First-principles data

TiPtSi2, slab model of the (010) surface, ~9 Å thick, indexed on the ordered crystal's axes, outermost Si replaced by Al | GGA-PBEsol | work function φ: 4.58 eV
ZrWMo2Se2Te6 (Pm) | PET-OMat-S (machine-learned potential) (remark: doubtful: it includes the strain energy of another functional's geometry) | mixing enthalpy with respect to Pm WMoSeTe3 and Pm ZrMoSeTe3: 9.392 meV atom⁻¹
wurtzite GaN (P63mc) | r2SCAN+D3(BJ) | C44: 98.19 GPa | ν_VRH: 0.260 | longitudinal sound speed in the polycrystalline material: 7.576 km/s | polycrystalline shear wave velocity: 4.313 km/s | Debye temperature (elastic): 636.5 K; vs lab value: C44 105 GPa (single crystal, 300 K), Poisson's ratio 0.255 (isotropic average of measured elastic constants), longitudinal speed of sound 7.799 km/s (single crystal, average of measured single-crystal elastic constants), transverse speed of sound 4.444 km/s (single crystal, average of measured single-crystal elastic constants), Debye temperature 600 K (298 K)
B2NP (R3m) | HSE03 | theoretical largest energy gap near the Fermi level: 0.900 eV | theoretical highest occupied to lowest unoccupied eigenvalue gap: 0.900 eV
ordered Ga0.8Al0.2P0.4As0.6 (100) surface (I-4m2), 5.9 Å slab | r²SCAN | E_vac − E_VBM: 5.45 eV
Si, Ga_Si defect, 1-in-32 replacement | PET-OMAD-S (machine-learned potential) | substitution energy: 0.31 eV
CuCrHfSe4 (P2/m), neutral Se_i defect, supercell size: 28 atoms | GGA-PBEsol (remark: doubtful: the moment doesn't fit the electron count, so bands are partly filled on this k-mesh) | net spin magnetic moment per cell: 11.19 μB | largest atomic spin magnetic moment: 2.727 μB
InScGaAlO6 (R3), Pb_In defect, 1-in-4 replacement | GGA-PBEsol | substitution energy: 2.44 eV
TeO3 (100) surface (Pnma), 10.6 Å slab | GGA-PBE | mean nearest-neighbour distance: 1.899 Å | film thickness measured between the outermost atomic centers: 11.18 Å | shortest nearest-neighbor distance: 1.780 Å
ordered GaSe0.5S0.5 (P-3m1), two-dimensional crystal, 2L | PBEsol+D3(BJ) | theoretical direct gap E_g,dir: 1.736 eV
InGa3N4 (P63mc), Zn substituting for Ga, 1 in 12 | r²SCAN | length of lattice vector a: 6.552 Å | c lattice constant: 5.337 Å | mean dopant–neighbour distance over the 4 closest atoms: 2.016 Å | relative variation of the volume per atom: 0.283 %
Ti3SeS2 (010) surface (Cm), 6.5 Å slab | r²SCAN (remark: doubtful: the gap is so narrow that the bands may be crossed or inverted) | theoretical VBM–CBM gap: 0.10 eV